DFT results

At the MACE-MPA-0 (machine-learned potential) level, hexagonal ZnBaGe in P63/mmc, no. 194 shows a volume per atom of 29 Å^3/atom. Experiment gives it a volume of 27.68 Å³/atom (diffraction).
At the rVV10 level, monoclinic ZrS2Br2 in C2/m, no. 12 shows a computed minimum direct band gap of 1.375 eV.
At the AM05 level, orthorhombic PtZnMgO4 in Imma, no. 74 shows a conduction-band effective mass of 0.48 m₀.
At the PBEsol level, rhombohedral SnPb2Zn2S5 in R3m, no. 160 shows a wavenumber of the lowest-lying optical phonon at the Brillouin zone centre (negative if imaginary) of -26.40 1/cm.
According to RPA@r2SCAN, cubic AlCuPt2 in Fm-3m, no. 225 has a formation energy from the elements of -0.7 eV/atom.
According to r2SCAN+D3(BJ), trigonal Zr2HfS4Se2 in P-3m1, no. 164 has a wavenumber of the lowest-lying optical phonon at the Brillouin zone centre (negative if imaginary) of 20.43 1/cm.
According to HSE06, rhombohedral ZnCs4P2 in R-3m, no. 166 has a volume per atom of 44 Å^3/atom.
According to r2SCAN+SOC, orthorhombic InPt2Zr in Pmmm, no. 47 (remark: doubtful: it includes the strain energy of another functional's geometry) has a formation energy from the elements of -0.8 eV/atom.
At the PBEsol+DMFT level, tetragonal Al8CoFeCr2 in I4/mmm, no. 139 (remark: not the ground state) shows a max. long-lived d moment (PM state) of 1.779 Bohr magnetons and an instantaneous d-shell moment (maximum over sites) of 2.548 Bohr magnetons.
According to HSE06, tetragonal Fe2GaV in P4/mmm, no. 123 has a computed band gap of 0.0 eV.
At the BLYP level, orthorhombic Ni3PtGe2Si2 in Amm2, no. 38 (remark: doubtful: it includes the strain energy of another functional's geometry) shows a formation energy from the elements of -0.1 eV/atom.
According to HSE06, hexagonal BiAu2Ni3 in P-6m2, no. 187 (remark: without LO-TO splitting) has a highest optical phonon frequency at Γ of 238 1/cm.
At the r2SCAN level, tetragonal In2CdGeAs4 in I-42m, no. 121 shows a volume per atom of 27 Å^3/atom.
According to LDA, orthorhombic GaSbNAs in Pmn21, no. 31 has a volume per atom of 19 Å^3/atom.
According to LDA, cubic SnAgPdHf in F-43m, no. 216 has an electronic DOS in a window of about ±0.2 eV centered on the Fermi energy of 0.345 states/eV per atom and a mean Fermi velocity ⟨vF⟩ of 6.939 10⁵ m/s.
According to PET-OMat-S (machine-learned potential), rhombohedral HgLiN in R3m, no. 160 has an elastic modulus C44 of 3.34 GPa and a νH of 0.379.
According to HSE06, tetragonal HgLiCsTe2 in I-4m2, no. 119 has a volume per atom of 34 Å^3/atom.
According to HSE06, tetragonal In2GaLa3 in P4/mmm, no. 123 has an electronic DOS in a window of about ±0.4 eV centered on the Fermi energy of 0.432 states/eV per atom and a maximum zone-centre vibrational frequency of the computational cell of 160.4 1/cm.
At the BEEF-vdW level, tetragonal BiCa4Te2Br in I4/mmm, no. 139 shows an elastic modulus C44 of 15.99 GPa, a νH of 0.232, a longitudinal sound velocity vl (polycrystalline) of 3.628 km/s, a vt (polycrystal) of 2.142 km/s and a Debye temperature derived from elastic moduli of 219.1 K.
At the HSE06 level, tetragonal ordered SrSe0.8Te0.2 in I4/m, no. 87 shows a volume per atom of 32 Å^3/atom.
According to GW (G₀W₀@r2SCAN), trigonal GeSi5C6 in P3m1, no. 156 (at the lattice parameters of SnSi5C6) has a computed band gap of 2.7 eV.
At the r2SCAN+D4 level, tetragonal GaTlLi2Te4 in I-4, no. 82 (remark: doubtful) shows a conduction-band effective mass of 0.49 m₀.
According to PBEsol, rhombohedral ScK3Cl6 in R-3, no. 148 (+1.6% [0001] uniaxial strain) has a wavenumber of the lowest-lying optical phonon at the Brillouin zone centre (negative if imaginary) of 56.22 1/cm.
At the EAM (force field) level, tetragonal AlCu2Ni2 in I4/mmm, no. 139 ((001) in-plane biaxial strain of +1%) shows a volume per atom of 13 Å^3/atom.
At the LDA level, WC-type zirconium monotelluride ((10-10) in-plane biaxial strain of +1.6%) shows a wavenumber of the lowest-lying optical phonon at the Brillouin zone centre (negative if imaginary) of 198.9 1/cm.
At the SCAN level, monoclinic Zr3MgSr2N6 in C2/m, no. 12 shows a computed band gap of 0.9 eV.
According to optB86b-vdW, TiVS3Se in Cm (remark: doubtful: it includes the strain energy of another functional's geometry) has a formation energy from the elements of -1.2 eV/atom.
According to MACE-MPA-0 (machine-learned potential), triclinic Bi2Sb4O8Te in P-1, no. 2 has a bulk modulus B of 11 GPa.
At the r2SCAN+D3(BJ) level, TiPtS2Se2 in P3m1 (-2% uniaxial strain along [1-100]) shows a mean lateral strain ε_lat of 0.658 %.
According to PBEsol, tetragonal AlHfC2 in P4/mmm, no. 123 has an electronic DOS in a window of about ±0.2 eV centered on the Fermi energy of 0.591 states/eV per atom and a mean Fermi velocity ⟨vF⟩ of 4.445 10⁵ m/s.
According to HSE06, trigonal VCdInBr6 in P312, no. 149 (remark: without LO-TO splitting) has a highest optical phonon frequency at Γ of 203 1/cm.
According to MACE-MPA-0 (machine-learned potential), monoclinic AlMo in Cm, no. 8 has a volume per atom of 15 Å^3/atom.